rhombohedral sulphur | SCAN | calculated Eg (direct) 2.46 eV
half-Heusler niobium iron antimonide | OFR2 | calculated Eg (direct) 1.30 eV
lanthanum hafnium oxide pyrochlore | DFT-PBEsol | calculated Eg (direct) 4.20 eV
monoclinic Na2Ti6O13 (sodium hexatitanate) (C2/m) | DFT-r2SCAN | calculated Eg (direct) 3.46 eV; vs experiment: band gap 3.5 eV (powder)
monoclinic Ba2ClCsS4Sn (P21/c) | DFT-HSE06 | calculated Eg (direct) 3.77 eV
monoclinic CaB3O3(OH)5·4H2O (P21/c) | DFT-PBEsol | calculated Eg (direct) 5.32 eV
zinc-blende beryllium selenide (F-43m), using the r²SCAN-relaxed structure | LAK | calculated Eg (direct) 5.63 eV; vs experiment: smallest direct gap 5.5 eV (zincblende, direct gap at zone centre)
orthorhombic PbB4O7 (lead tetraborate) (Pmn21) | LAK | calculated Eg (direct) 5.59 eV
tetragonal AuCsI3 perovskite (I4/mmm), structure from r2SCAN with the rVV10 vdW correction | DFT-HSE06 | calculated Eg (direct) 0.80 eV; vs experiment: optical gap 1.31 eV (distorted perovskite, optical reflectivity)
ZnAs (Pbca), on the r2SCAN structure | HSE06 with spin-orbit coupling | calculated Eg (direct) 1.39 eV
monoclinic BaIn2O4 (P21/c), using the r²SCAN-relaxed structure | LC-ωPBE | calculated Eg (direct) 7.94 eV; vs experiment: band gap 2.8 eV (monoclinic, powder, diffuse reflectance)
monoclinic Hg2SO4 (mercury(I) sulfate) (P2/c) | r2SCANh | calculated Eg (direct) 3.98 eV